PBEsol run on ordered SnSe0.25Te0.75 in P2/c, As-on-Se substitution (AsSe), 1 out of 4 (remark: doubtful) finished: substitution energy E_sub = 0.72 eV
Stillinger-Weber (force field) run on Cd2Zn3S2Se3 in R3m (remark: without LO-TO splitting) finished: ω_max(Γ) = 428 cm^-1
PBEsol run on MoPd5Cu2 in Fmmm (remark: doubtful: it relaxed to a cell whose proportions differ from the given one's by over 8%) finished: DOS near EF (about ±0.4 eV) = 0.769 states/eV per atom
TASK run on ZrSe2 (zirconium diselenide) in P63mc, ultrathin sheet, layer count 3 (remark: doubtful) finished: conduction band minimum below the vacuum level = 4.88 eV [experiment: ZrSe2 (P-3m1): electron affinity = 5.02 eV ((001) face, photoemission threshold minus known band gap)]
rVV10 run on Sb2Se2Te in R3m, Si-on-Se substitution (SiSe) (6-fold site), 1 out of 14 finished: computed width of the largest electronic gap close to EF = 0.235 eV, computed highest occupied to lowest unoccupied eigenvalue gap = 0.000 eV
PBEsol run on Ba2CoN2 (0 0 1) surface in I4/mmm, d_slab = 12.7 Å finished: ⟨dNN⟩ = 2.154 Å, film thickness (nucleus to nucleus) = 10.07 Å, minimum nearest-neighbour distance = 1.693 Å
r²SCAN+rVV10 run on PbCO2Cl in C2/m, P-on-C substitution (PC), 1 out of 8 (remark: doubtful: it includes the strain energy of another functional's geometry) finished: substitution energy E_sub = 0.16 eV
r2SCAN run on Pt2NiCuAl6 in Cm, Au substituting for Pt (next to 8 Al, 2 Cu and 1 Pt), 1 in 6 finished: DOS near EF (about ±0.4 eV) = 0.191 states/eV per atom
PBEsol run on Y4GeBi2Te in P2/m, Sb-on-Te substitution (SbTe), 1 out of 4 finished: substitution energy E_sub = 0.82 eV
r2SCAN run on Pd3Pt3NiSn in Amm2 finished: volume per atom = 15.1 Å3/atom
r2SCAN run on TaNbMo2P4 in P3m1, neutral P monovacancy (VP) (site 7 of 8), supercell size: 48 atoms finished: DOS near EF (about ±0.4 eV) = 0.457 states/eV per atom
LDA run on ZrP2O7 (zirconium pyrophosphate) in Pnnm, (0 0 1) facet, d_slab = 8.2 Å (remark: doubtful: it includes the strain energy of another functional's geometry) finished: surface energy σ = 1.37 J/m^2